Simulation summary

Formula	Symmetry	System	expt.	Functional	Remark	Result
rhombohedral Ge2O3	No. 148	-	-	r2SCAN+rVV10	-	calculated minimum direct band gap 3.865 eV
orthorhombic Bi2GeO5	No. 36	+1.5% biaxial strain in the (100) plane	Bi2GeO5 (orthorhombic, Cmc21): optical gap = 3.35 eV (powder, nanostructure, from absorption edge near 370 nm, nanosheet microflowers, UV-vis diffuse reflectance)	vdW-DF-cx	-	calculated minimum direct band gap 2.487 eV
B20-type GeMn	-	at 15 GPa	-	CHGNet 0.3.0 (machine-learned potential)	without LO-TO splitting	highest Γ-point phonon frequency 245 cm-1
delafossite AgInO2	-	-2% uniaxial strain along [11-20]	unstrained AgInO2 (R-3m): volume = 14.63 Å³/atom (diffraction)	WC	-	atomic volume 14.8 Å³ per atom
tetragonal Ag2CuGeS4	No. 82	-	-	vdW-DF2	-	density of states within about 0.2 eV of the Fermi energy 0.842 states/eV per atom
HfPdCu	P4/nmm	-	-	optB86b-vdW	-	atomic volume 16.0 Å³ per atom
tetragonal Cd3Se2Te	No. 119	-	-	SCAN	-	calculated minimum direct band gap 0.822 eV
hexagonal CNbSiZr	No. 187	on the lattice of ZrNbAlC	-	r²SCAN	-	avg. NN distance rNN 2.420 Å; mean distance d_avg of the 12 nearest atoms from the Si site 3.053 Å
B1 CdS	-	+3% uniaxial strain along [001]	unstrained CdS (P63mc): band gap = 2.42 eV	GGA-PBEsol	-	calculated energy band gap 0.00 eV
Mo4Ni3	P6/mmm	-	-	HSE	-	density of states within about 0.2 eV of the Fermi energy 0.759 states/eV per atom
monoclinic Br8CaRa2Sr	No. 12	+2% uniaxial strain along [010]	-	HISS	-	calculated energy band gap 5.60 eV
triclinic Cu2S3SeSnZn	No. 1	+1% uniaxial strain along [010]	-	r2SCANh	-	calculated energy band gap 1.01 eV
tetragonal NbNiPt2	No. 119	-	-	GGA-PBEsol	-	bulk elastic modulus 265 GPa
Nb2VMn3	P4/mmm	+2% biaxial strain in the (110) plane	-	SOGGA	-	atomic volume 13.3 Å³ per atom
orthorhombic Co5Pt	No. 65	-	-	EAM (force field)	without LO-TO splitting	highest Γ-point phonon frequency 295 cm-1
monoclinic GaIn5N6	No. 10	-	-	r²SCAN	-	ΔEf 0.07 eV per atom
Ga2Al2N3As	Cmm2	-	-	GGA-PBEsol	-	ΔEf -0.54 eV per atom
YRu2Ga2C	P4/mmm	on the lattice of YFe2Ga2C	-	HSE	-	calculated energy band gap 0.00 eV
tetragonal Ir2MoTiY	No. 119	-	-	r²SCAN	-	basal-plane ρe-ph at 300 K 26.01 uOhm cm; c-axis ρe-ph at 300 K 40.12 uOhm cm; dimensionless electron–phonon coupling λel-ph 0.436; electron MFP at 300 K 5.669 nm
triclinic ordered TcAs1.5P2.5	No. 1	on the lattice of Mn2As3P5	-	HISS	-	calculated energy band gap 1.25 eV
rhombohedral N2ScV	No. 166	-	-	PET-MAD-S 1.6 (machine-learned potential)	-	ΔEf -1.72 eV per atom
β-cristobalite O2Si	No. 122	-1% uniaxial strain along [110]	unstrained O2Si (P3121): volume = 12.58 Å³/atom (diffraction)	r²SCAN	-	atomic volume 14.9 Å³ per atom
Ba2Cu2CoO2S2	I4/mmm	at 9 GPa	-	DFT-LDA	-	calculated energy band gap 0.00 eV
orthorhombic ordered Cd0.75Hg0.25Te	No. 25	-	-	HSE	-	lattice parameter a 4.642 Å; b 9.280 Å; lattice parameter c 6.562 Å; calculated density 6.157 g/cm3; avg. NN distance rNN 2.841 Å